CrO7P2 (P21) by r2SCAN+U => largest atomic moment 1.76 μB, magnetisation 0.19 T, lead of parallel spins over the best other order 4 meV per magnetic atom
MnO4Ti (I41md) by r2SCAN+U => largest atomic moment 2.56 μB, magnetisation 0.00 T, lead of parallel spins over the best other order -6 meV per magnetic atom
Ag2BiGeO5 (P21/c) by r2SCAN+rVV10 => largest atomic moment 0.42 μB, magnetisation 0.00 T, lead of parallel spins over the best other order -7 meV per magnetic atom
MnGa3O6 (P-1) by r2SCAN+U => largest atomic moment 3.27 μB, lead of parallel spins over the best other order -17 meV per magnetic atom
FeGeMn (Pnma) by r2SCAN meta-GGA => largest atomic moment 3.37 μB, magnetisation 1.58 T, size of the spin polarisation at Fermi level 9 %, lead of parallel spins over the best other order 99.6 meV per magnetic atom
Co2In2Si3 (P-3m1) by r2SCAN meta-GGA => largest atomic moment 0.96 μB, size of the spin polarisation at Fermi level 5 %
Ba4Ir2O12Ti (P63mc) by r2SCAN meta-GGA (remark: the magnetic order is undecided) => largest atomic moment 0.99 μB, magnetisation 0.00 T
FeO6Rh3 (R3) by r2SCAN meta-GGA => largest atomic moment 3.77 μB, magnetisation 0.00 T, lead of parallel spins over the best other order -7.5 meV per magnetic atom
NbV6W2 (P-3m1) by r2SCAN meta-GGA => largest atomic moment 0.96 μB, magnetisation 0.00 T, size of the spin polarisation at Fermi level 0.00 %
FeO5ScTa (P21/c) by r2SCAN+U => largest atomic moment 3.40 μB, magnetisation 0.00 T, lead of parallel spins over the best other order -3 meV per magnetic atom
SrCoMnN2 (R3) by r2SCAN meta-GGA (remark: the magnetic order is undecided) => largest atomic moment 2.64 μB, magnetisation 0.22 T, size of the spin polarisation at Fermi level 100 %, lead of parallel spins over the best other order -137 meV per magnetic atom
MgS4ScTi (Imma) by r2SCAN meta-GGA (remark: the magnetic order is undecided) => largest atomic moment 0.79 μB, magnetisation 0.08 T, size of the spin polarisation at Fermi level 100 %, lead of parallel spins over the best other order 0.0 meV per magnetic atom
Fe3NS2 (Cmc21) by r2SCAN meta-GGA => largest atomic moment 3.11 μB, magnetisation 0.00 T, lead of parallel spins over the best other order -392 meV per magnetic atom
Co2FeSi (Fm-3m) by r2SCAN meta-GGA => largest atomic moment 3.10 μB, magnetisation 1.59 T, size of the spin polarisation at Fermi level 70 % [observed: ordered moment 2.6 μB (L2_1 full Heusler, for Fe, 300 K, XMCD at L2), saturation magnetisation 1.508 T (L21)]
BrCuHO (Pbca) by r2SCAN+rVV10 => largest atomic moment 0.62 μB, magnetisation 0.00 T, lead of parallel spins over the best other order -5 meV per magnetic atom
AlFeMgTe4 (P3m1) by r2SCAN meta-GGA => largest atomic moment 3.45 μB, magnetisation 0.00 T, lead of parallel spins over the best other order -285 meV per magnetic atom
FeO6Sc3 (Ia-3) by HSE06 hybrid DFT => largest atomic moment 4.09 μB, magnetisation 0.00 T, lead of parallel spins over the best other order -3 meV per magnetic atom
WCr2 (I4/mmm) by r2SCAN meta-GGA => largest atomic moment 1.60 μB, magnetisation 0.00 T, size of the spin polarisation at Fermi level 0.00 %, lead of parallel spins over the best other order -75 meV per magnetic atom
CuVF3 (P4mm) by r2SCAN+U => largest atomic moment 1.76 μB, magnetisation 0.00 T, size of the spin polarisation at Fermi level 0.00 %, lead of parallel spins over the best other order -38 meV per magnetic atom
AmLa5PuTh8 (P3m1) by r2SCAN+rVV10 (remark: the magnetic order is undecided) => largest atomic moment 7.05 μB, magnetisation 0.00 T, size of the spin polarisation at Fermi level 0.00 %, lead of parallel spins over the best other order -48 meV per magnetic atom
F2NbSe (R32) by r2SCAN+rVV10 (remark: the magnetic order is undecided) => largest atomic moment 1.25 μB, magnetisation 0.00 T, size of the spin polarisation at Fermi level 95 %, lead of parallel spins over the best other order 0.0 meV per magnetic atom
AlFe3Pt8 (C2/m) by r2SCAN meta-GGA => largest atomic moment 3.38 μB, magnetisation 0.80 T, size of the spin polarisation at Fermi level 33 %, lead of parallel spins over the best other order 19.2 meV per magnetic atom
Ba2Fe6O11 (P-6) by r2SCAN+U => largest atomic moment 3.65 μB, magnetisation 0.00 T, lead of parallel spins over the best other order -276 meV per magnetic atom
Cr2Mn6Nb3Zr (Cm) by r2SCAN meta-GGA => largest atomic moment 3.04 μB, magnetisation 0.00 T, size of the spin polarisation at Fermi level 0.00 %
Cu2O4Ti (P1) by r2SCAN meta-GGA => largest atomic moment 0.60 μB, magnetisation 0.00 T, lead of parallel spins over the best other order -76 meV per magnetic atom
FeGePdS4Sn (P63mc) by r2SCAN+rVV10 => largest atomic moment 3.21 μB, magnetisation 0.00 T, size of the spin polarisation at Fermi level 0.00 %, lead of parallel spins over the best other order -275 meV per magnetic atom
OScSr (P4/nmm) by r2SCAN meta-GGA (remark: the magnetic order is undecided) => largest atomic moment 0.11 μB, magnetisation 0.00 T, size of the spin polarisation at Fermi level 5 %
GaV2O4 (I41md) by r2SCAN+U => largest atomic moment 1.82 μB, magnetisation 0.00 T, lead of parallel spins over the best other order -165 meV per magnetic atom
ZrTi2Cu (Cmcm) by r2SCAN meta-GGA (remark: the magnetic order is undecided) => largest atomic moment 0.30 μB, magnetisation 0.00 T, size of the spin polarisation at Fermi level 0.00 %, lead of parallel spins over the best other order -1 meV per magnetic atom
CuFeIn2O5 (P-6m2) by r2SCAN+U+rVV10 => largest atomic moment 3.82 μB, magnetisation 0.00 T, lead of parallel spins over the best other order -200 meV per magnetic atom
Li5Cr6O12 (C2/c) by r2SCAN+U (remark: the magnetic order is undecided) => largest atomic moment 2.38 μB, magnetisation 0.00 T, size of the spin polarisation at Fermi level 0.00 %, lead of parallel spins over the best other order -27 meV per magnetic atom
CrMoN5Sc2 (P2/m) by r2SCAN meta-GGA (remark: the magnetic order is undecided) => largest atomic moment 2.29 μB, magnetisation 0.00 T, size of the spin polarisation at Fermi level 0.00 %, lead of parallel spins over the best other order -74 meV per magnetic atom